Computed values

[DFT-LDA] PbHfO₂S (P4/mmm, no. 123), at 6 GPa: a = 4.007 Å, unit-cell parameter c = 4.945 Å, mass per unit volume = 9.406 g/cm^3, average nearest-neighbour interatomic distance = 2.263 Å, shortest Pb–neighbor distance in the first coordination shell = 2.833 Å, maximum distance from Pb to its first-shell neighbors = 3.182 Å
[DFT (PBE)] NbTi₂O₆ (P3̄m1, no. 164): a = 3.492 Å, unit-cell parameter c = 8.365 Å, mass per unit volume = 5.349 g/cm^3, average nearest-neighbour interatomic distance = 2.053 Å
[DFT (PBEsol)] titanium nitride (I4/mmm, no. 139), at 10 GPa: a = 2.940 Å, unit-cell parameter c = 4.168 Å, mass per unit volume = 5.705 g/cm^3, average nearest-neighbour interatomic distance = 2.079 Å, ⟨d⟩ from the Ti site to its 6 NNs = 2.080 Å [lab value: TiN (face-centred cubic, Fm-3m) at ambient pressure: density 5.43 g/cm³]
[DFT (PBEsol)] ordered Ga₀.₅Al₀.₅P (P4̄m2, no. 115): a = 3.858 Å, unit-cell parameter c = 5.452 Å, mass per unit volume = 3.246 g/cm^3, average nearest-neighbour interatomic distance = 2.361 Å, shortest Al–neighbor distance in the first coordination shell = 2.363 Å, maximum distance from Al to its first-shell neighbors = 2.363 Å
[rev-vdW-DF2] AlBNAs (P3m1, no. 156): a = 2.646 Å, unit-cell parameter c = 9.218 Å, mass per unit volume = 3.766 g/cm^3, average nearest-neighbour interatomic distance = 2.087 Å
[DFT (PBEsol)] ordered Hf₀.₅Zr₀.₅O₂ (P2₁/c, no. 14), -3% biaxial strain in the (001) plane: a = 5.641 Å, cell length b = 4.693 Å, unit-cell parameter c = 5.928 Å, mass per unit volume = 7.604 g/cm^3, average nearest-neighbour interatomic distance = 2.052 Å, shortest Zr–neighbor distance in the first coordination shell = 2.054 Å
[r2SCAN meta-GGA] WReS₄, ultrathin sheet: a = 3.187 Å, cell length b = 5.538 Å, average nearest-neighbour interatomic distance = 2.390 Å, z_max − z_min of the atomic positions = 3.195 Å
[DFT (PBE)] PtAu3Bi2Sn2 (P3m1), at 1 GPa: a = 4.444 Å, unit-cell parameter c = 11.35 Å, mass per unit volume = 12.33 g/cm^3, average nearest-neighbour interatomic distance = 2.833 Å, shortest Bi–neighbor distance in the first coordination shell = 2.879 Å, maximum distance from Bi to its first-shell neighbors = 3.004 Å
[DFT (PBE)] Ti2HgC2 (P4mm), +1.5% uniaxial strain along [110]: a = 4.035 Å, unit-cell parameter c = 5.329 Å, mass per unit volume = 6.131 g/cm^3, average nearest-neighbour interatomic distance = 2.115 Å, shortest Hg–neighbor distance in the first coordination shell = 2.235 Å, maximum distance from Hg to its first-shell neighbors = 2.235 Å
[DFT (PBEsol)] yttrium orthoaluminate (R3̄c, no. 167), +2.25% biaxial strain in the (0001) plane: a = 5.375 Å, unit-cell parameter c = 12.46 Å, mass per unit volume = 5.238 g/cm^3, average nearest-neighbour interatomic distance = 1.984 Å, shortest Al–neighbor distance in the first coordination shell = 1.916 Å, maximum distance from Al to its first-shell neighbors = 1.916 Å [lab value: unstrained YAlO3 (orthorhombic perovskite, Pnma): density 5.35 g/cm³]
[DFT (PBE)] Sc₂Fe₁₂GaGe₁₁ (P6̄m2, no. 187): a = 5.027 Å, unit-cell parameter c = 16.24 Å
[DFT-LDA] delta-WN (P-6m2), -1% biaxial strain in the (0001) plane: a = 2.799 Å, unit-cell parameter c = 2.878 Å, mass per unit volume = 16.83 g/cm^3, average nearest-neighbour interatomic distance = 2.163 Å, shortest N–neighbor distance in the first coordination shell = 2.163 Å, maximum distance from N to its first-shell neighbors = 2.163 Å [lab value: unstrained WN (hexagonal, P-6m2): density 15940 kg/m³; unstrained WN (simple hexagonal, P-6m2): a = 2.893, c = 2.826 Å (298 K)]
[PBE+U] Rb₄CoO₃ (P1̄, no. 2): a = 6.904 Å, cell length b = 6.989 Å, unit-cell parameter c = 9.505 Å
[PBE+D3(BJ)] Bi2Sb2S3Se3 (R3m), +0.5% uniaxial strain along [1-100]: a = 4.029 Å, unit-cell parameter c = 55.49 Å, mass per unit volume = 6.373 g/cm^3, average nearest-neighbour interatomic distance = 2.785 Å, shortest S–neighbor distance in the first coordination shell = 2.684 Å, maximum distance from S to its first-shell neighbors = 2.737 Å
[DFT (PBE)] Cs2SnBr3I3 (Fmm2): a = 11.61 Å, cell length b = 11.70 Å, unit-cell parameter c = 11.77 Å, mass per unit volume = 4.174 g/cm^3, average nearest-neighbour interatomic distance = 3.066 Å
[r2SCAN meta-GGA] K₂Sn₂H₅Br (P4/mmm, no. 123), at 1 GPa: a = 4.315 Å, unit-cell parameter c = 11.03 Å, mass per unit volume = 3.239 g/cm^3, average nearest-neighbour interatomic distance = 2.360 Å, K-site bond distance averaged over the first neighbor shell = 2.895 Å
[DFT (PBE)] CdZn₁₁ (Pmm2, no. 25), -0.5% biaxial strain in the (100) plane: a = 2.805 Å, cell length b = 13.83 Å, unit-cell parameter c = 4.818 Å, mass per unit volume = 7.387 g/cm^3, average nearest-neighbour interatomic distance = 2.742 Å, shortest Cd–neighbor distance in the first coordination shell = 2.785 Å
[DFT (PBEsol)] Ta₃VO₁₀ (Pm, no. 6): a = 3.885 Å, cell length b = 3.783 Å, unit-cell parameter c = 12.69 Å, mass per unit volume = 6.711 g/cm^3, average nearest-neighbour interatomic distance = 1.847 Å, β angle of the conventional unit cell = 90.14 deg
[DFT (PBE)] CaMn₂Pb₂ (I4/mmm, no. 139), spins alternating (001) planes: a = 4.517 Å, unit-cell parameter c = 12.41 Å, mass per unit volume = 7.402 g/cm^3, average nearest-neighbour interatomic distance = 2.910 Å
[DFT (PBE)] SrPbNb₂O₆ (P4/mmm, no. 123), +2% uniaxial strain along [001]: a = 4.047 Å, unit-cell parameter c = 8.330 Å, mass per unit volume = 7.019 g/cm^3, average nearest-neighbour interatomic distance = 2.203 Å, shortest O–neighbor distance in the first coordination shell = 2.024 Å, maximum distance from O to its first-shell neighbors = 2.117 Å
[DFT (PBEsol)] Cd6As3P (R-3m): a = 8.812 Å, unit-cell parameter c = 11.11 Å, mass per unit volume = 6.206 g/cm^3, average nearest-neighbour interatomic distance = 2.682 Å
[DFT (PBEsol)] MoSeS, sheet: a = 3.202 Å, average nearest-neighbour interatomic distance = 2.435 Å, z_max − z_min of the atomic positions = 3.224 Å
[DFT (PBEsol)] lithium sulfate (Cmcm, no. 63): a = 5.469 Å, cell length b = 8.135 Å, unit-cell parameter c = 6.103 Å, mass per unit volume = 2.689 g/cm^3, average nearest-neighbour interatomic distance = 1.632 Å [lab value: Li2SO4 (monoclinic, P21/c): density 2221 kg/m³ (298 K)]
[PBE+D3(BJ)] ordered MoSe₁.₅Te₀.₅ (Pmn2₁, no. 31): a = 3.330 Å, cell length b = 13.09 Å, unit-cell parameter c = 5.756 Å, mass per unit volume = 7.365 g/cm^3, average nearest-neighbour interatomic distance = 2.560 Å
[r2SCAN meta-GGA] Y2Sc2AlInN6 (P2/m), -1.5% biaxial strain in the (001) plane: a = 5.591 Å, cell length b = 3.246 Å, unit-cell parameter c = 7.968 Å, mass per unit volume = 5.667 g/cm^3, average nearest-neighbour interatomic distance = 2.252 Å, shortest N–neighbor distance in the first coordination shell = 2.167 Å
[DFT (PBEsol)] LiInSe2 (Pna21): a = 7.223 Å, cell length b = 8.424 Å, unit-cell parameter c = 6.817 Å, mass per unit volume = 4.479 g/cm^3, average nearest-neighbour interatomic distance = 2.543 Å, shortest In–neighbor distance in the first coordination shell = 2.585 Å [lab value: a = 7.195 Å (powder X-ray diffraction, on the paper's own axes), density 4.47 g/cm³ (orthorhombic)]
[r2SCAN meta-GGA] Zr6CN3 (R3), -3% biaxial strain in the (0001) plane: a = 5.504 Å, unit-cell parameter c = 16.15 Å, mass per unit volume = 7.068 g/cm^3, average nearest-neighbour interatomic distance = 2.249 Å, shortest Zr–neighbor distance in the first coordination shell = 2.244 Å, maximum distance from Zr to its first-shell neighbors = 2.297 Å
[PBE+D3(BJ)] MoSeTe (P3m1, no. 156): a = 3.385 Å, unit-cell parameter c = 26.43 Å, mass per unit volume = 7.662 g/cm^3, average nearest-neighbour interatomic distance = 2.611 Å, shortest Mo–neighbor distance in the first coordination shell = 2.541 Å, maximum distance from Mo to its first-shell neighbors = 2.708 Å
[DFT (PBEsol)] Mg₃Mn₄O₇ (Immm, no. 71), -1.2% biaxial strain in the (100) plane: a = 3.076 Å, cell length b = 4.209 Å, unit-cell parameter c = 21.23 Å, mass per unit volume = 4.889 g/cm^3, average nearest-neighbour interatomic distance = 2.100 Å, shortest Mg–neighbor distance in the first coordination shell = 2.087 Å
[DFT (PBEsol)] ordered Cd₀.₇₅Zn₀.₂₅S (P4̄3m, no. 215): a = 5.705 Å, mass per unit volume = 4.748 g/cm^3, average nearest-neighbour interatomic distance = 2.406 Å, shortest Zn–neighbor distance in the first coordination shell = 2.340 Å, maximum distance from Zn to its first-shell neighbors = 2.340 Å
[r2SCAN meta-GGA] Li₂AuGa (F4̄3m, no. 216), at 15 GPa: a = 5.870 Å, mass per unit volume = 9.214 g/cm^3, average nearest-neighbour interatomic distance = 2.542 Å, shortest Ga–neighbor distance in the first coordination shell = 2.542 Å, maximum distance from Ga to its first-shell neighbors = 2.542 Å, dilatation ΔV/V = -13.97 % [lab value: Li2AuGa (F-43m) at ambient pressure: a = 6.188 Å]
[DFT (PBEsol)] ZrVWC₂ (R3m, no. 160), -1.2% biaxial strain in the (0001) plane: a = 3.055 Å, unit-cell parameter c = 21.93 Å, mass per unit volume = 9.837 g/cm^3, average nearest-neighbour interatomic distance = 2.116 Å, shortest Zr–neighbor distance in the first coordination shell = 2.222 Å, maximum distance from Zr to its first-shell neighbors = 2.222 Å